DFT results

K2H4FeS2O10 (space group P-1, #2); PBEsol; largest spin moment on one atom: 3.588 μB
B2 IrAl, +1.5% equibiaxial strain in (111); r²SCAN+rVV10; volume: 13.6 Å³/atom
VTi5C6 (space group C2/m, #12), +1.5% equibiaxial strain in (100); PBEsol; volume: 9.9 Å³/atom
AuCd2InS4 (space group I-42m, #121); r²SCAN; hole mass (harmonic mean over directions): 0.249 m_e
Sc3CoSn3Ge2 (space group P-62m, #189); PET-OMat-S (machine-learned potential); lowest optical phonon at the zone centre (negative if imaginary): 28.35 cm⁻¹
HfSn3S7Se (space group R3m, #160); PBEsol (remark: doubtful); hole mass (harmonic mean over directions): 0.836 m_e
BaSrCd2 (space group R3m); SOGGA; volume: 39.6 Å³/atom
MnIrPt6 (space group I4/mmm), +2.4% biaxial strain in the (001) plane; PBEsol; density of states within about 0.4 eV of the Fermi level: 1.071 states/eV per atom; largest spin moment on one atom: 3.962 μB; energy relative to the unstrained cell: 16.42 meV/atom; mean in-plane stress, positive in tension: 7.045 GPa
CsErCdTe3 (space group Cmcm, #63); SevenNet-l3i5 (machine-learned potential); volume: 39.0 Å³/atom [experimental value: volume = 36.59 Å³/atom (293 K, diffraction)]
TiFeIr6 (space group P-6m2); SevenNet-0 (machine-learned potential) (remark: not the ground state); volume: 14.1 Å³/atom
GdSH (space group P4/nmm, #129), under an applied pressure of 6 GPa; PBEsol; theoretical band gap: 0.00 eV
CoRuNiSi6 (space group P3m1, #156); MACE-MPA-0 (machine-learned potential); bulk modulus: 168 GPa
BN (space group P-6m2, #187), +1% uniaxial deformation along [1-100]; rev-vdW-DF2; energy relative to the unstrained cell: 2.232 meV/atom; uniaxial stress, positive in tension: 8.293 GPa
CuCdAlSe3 (space group Cm); RPA@r²SCAN; formation energy: -0.79 eV/atom
TiPd3 (space group Pmmn, #59), +3% equibiaxial strain in (001); LDA (remark: doubtful: the average over energy may be far from the value at the Fermi level itself, and can even change the other way); density of states within about 0.2 eV of the Fermi level: 0.540 states/eV per atom
GaAlNSb (space group P2/m, #10); PET-OMAD-S (machine-learned potential); lowest optical phonon at the zone centre (negative if imaginary): 22.81 cm⁻¹
Ni2MoS2Se4 (space group P3m1, #156); r²SCAN (remark: doubtful: it includes the strain energy of another functional's geometry); formation energy: -0.37 eV/atom
HfGeSi2O8 (space group Pm, #6); PBEsol; formation energy: -2.66 eV/atom
Co2Ni3Pd3 (space group P2/m, #10), +2% uniaxial deformation along [010]; SevenNet-l3i5 (machine-learned potential); volume: 12.8 Å³/atom
Mn2Fe3Co5 (space group P4/mmm, #123), under an applied pressure of 3 GPa; PBEsol; magnetic moment: 0.74 μB/atom
PbPd6Bi (space group P4/mmm, #123), keeping the TiPd6Bi lattice; LDA (remark: doubtful: the k-mesh, or the interpolation on it, may be too coarse); density of states within about 0.2 eV of the Fermi level: 0.442 states/eV per atom
HfRu2Cu (space group P4/mmm), at 4 GPa; HSE06; theoretical band gap: 0.00 eV
In4Ga2P5As (space group P3m1), +1.5% uniaxial strain along [1-100]; evGW0@r²SCAN; theoretical smallest direct gap: 0.908 eV
antiperovskite Lu3AlC; PBEsol; bulk modulus: 94 GPa